formula; symmetry; system; theory; remark; result; experimental value
antiferrodistortive TiSrO3; -; -; WC; -; "calculated maximum bandgap in the neighbourhood of the Fermi energy 1.976 eV; calculated energy gap between occupied and unoccupied states 1.976 eV"; band gap 3.25 eV (perovskite, single crystal, 8 K, time-gated photoluminescence)
monoclinic Cu6PdAg9; Pm, monoclinic; close pair; MACE-MPA-0 (machine-learned potential); -; pair interaction energy (negative = attractive) 0.094 eV; -
tetragonal RuCo3Sc4C8; I-42m, tetragonal; -; HSE; -; calculated band gap 0.00 eV; -
tetragonal ordered Li2S0.5Se0.5(101) surface; P4/mmm, tetragonal; 6.7 Å film; HSE06+BSE; -; "binding energy of the first direct exciton 1.136 eV; energy of the lowest optically active exciton 2.961 eV"; -
monoclinic HgPb2S3(100) surface; C2/m, monoclinic; 18.0 Å film; HISS+SOC; -; valence band maximum below the vacuum level 5.10 eV; -
trigonal WHfN; P3m1, trigonal; neutral v_Hf center, 27-atom cell; GGA-PBEsol; -; density of states N(E) averaged over approximately EF ± 0.4 eV 0.417 states/eV per atom; -
AlAu2; -; (110)-cut slab, about 8 Å thick, with Ga for the outermost Al; LDA; doubtful; density of states N(E) averaged over approximately EF ± 0.2 eV 0.325 states/eV per atom; -
Ca2Al2O5; Ima2; In substituting for Ca, 1 in 8; r²SCAN; -; "total spin magnetic moment of the cell 1 μ_B; highest spin magnetic moment among all atomic sites 0.259 μ_B"; -
orthorhombic Sr3GeO; Imma, orthorhombic; Si_Ge center, 1 in 8; GGA-PBEsol; -; substitution energy E_sub 0.50 eV; -
trigonal MoZrN2; P31m, trigonal; neutral v_Mo center (6-fold site), 36-atom cell, from the pure elements; AM05; doubtful: it includes the strain energy of another functional's geometry; E_form 4.16 eV; -
orthorhombic Mo2WNb3(100) surface; Cmmm, orthorhombic; 4.5 Å film; GGA-PBEsol; doubtful: the cells may differ in a second way, such as a distortion that only some of them made, so their differences needn't come from the stated change; surface energy 2.86 J/m^2; -
monoclinic Nb2FeO6(001) surface; C2/m, monoclinic; 17.9 Å film; HISS; -; EA 1.88 eV; -
monoclinic Al5Co2Ti4; P2/m, monoclinic; -; GGA-PBEsol; -; θD from elastic constants 561.0 K; -
monoclinic Cd4SrBa3Sb4Br4; Pm, monoclinic; -; r2SCAN0; -; calculated band gap 1.61 eV; -
PbPdO2; Imma; -; PBEsol+DMFT; -; "max. long-lived d moment (PM state) 0.025 μ_B; largest instantaneous d-shell magnetic moment 0.873 μ_B"; -
orthorhombic AlB2PAs2(100) surface; Imm2, orthorhombic; 7.0 Å film; HSE; -; EA 4.62 eV; -
tetragonal Al5NiFe4(110) surface; P4/mmm, tetragonal; 4.0 Å film; HSE; -; calculated band gap 0.00 eV; -
AlIn3N4; Pm-3m; -; RPA@r2SCAN; doubtful: the cell and its end members may not have kept one structure; formation energy referenced to the Fm-3m phases of InN and AlN 185.8 meV per atom; -
HNiOF; R3m; Pd substituting for Ni, 1 in 7; PBEsol+U; -; "total spin magnetic moment of the cell 14 μ_B; highest spin magnetic moment among all atomic sites 1.759 μ_B"; -
HfGa2; Cmmm; (010) surface, 12.7 Å film; GGA-PBEsol; -; density of states N(E) averaged over approximately EF ± 0.2 eV 0.327 states/eV per atom; -
triclinic FeCl3; P1, triclinic; -; optB86b-vdW+U; -; highest spin magnetic moment among all atomic sites 3.976 μ_B; FeCl3 (R-3): ordered moment 4.3 μB (for Fe, 4.2 K)
tetragonal CuCsF3; I4/mcm, tetragonal; neutral v_F center (6-fold site), 30-atom cell; HSE; -; density of states N(E) averaged over approximately EF ± 0.4 eV 0.164 states/eV per atom; -
Ni4PtFeMn4; -; (110)-cut slab, about 9 Å thick (on the ordered crystal's own axes); HSE; -; vacuum work function 3.76 eV; -
rhombohedral La8As3PSe4; R-3m, rhombohedral; Hf_La center (next to 2 As, 1 P and 3 Se), 1 in 16; r2SCAN+SOC; -; density of states N(E) averaged over approximately EF ± 0.4 eV 0.430 states/eV per atom; -
BaGaGeH; P3m1; (11-20) surface, 10.8 Å film; HISS+SOC; -; calculated band gap 1.03 eV; -
cubic AlPtLi2(110) surface; F-43m, cubic; 12.7 Å film; HSE; -; vacuum work function 3.88 eV; -
scheelite NbLaO4; -; Re_Nb center, 1 in 8; HSE; -; "calculated energy gap between occupied and unoccupied states 2.437 eV; total spin magnetic moment of the cell 2 μ_B; highest spin magnetic moment among all atomic sites 0.977 μ_B"; -
hexagonal NbSe2; P63/mmc, hexagonal; -; optB86b-vdW; -; density of states N(E) averaged over approximately EF ± 0.4 eV 0.632 states/eV per atom; -
In4AsSb3; I-42m; neutral In-on-As antisite, 32-atom cell, from the pure elements; AM05; doubtful: it includes the strain energy of another functional's geometry; E_form 1.21 eV; -
triclinic Nb5TaAs2P4; P1, triclinic; neutral P_Ta center, 48-atom cell; r²SCAN; -; "mean radial shift ⟨Δr⟩ of the defect's first neighbours (negative if inward) 0.015 Å; maximum atomic displacement in the host lattice 0.046 Å"; -
tetragonal Fe10B4GaGe; I422, tetragonal; -; MACE-MPA-0 (machine-learned potential); -; volume per atom 10.1 Å³/atom; -
Cd3ZnSe3Te; Pm; In substituting for Zn, 1 in 4; PET-OMat-S (machine-learned potential); -; substitution energy E_sub 0.60 eV; -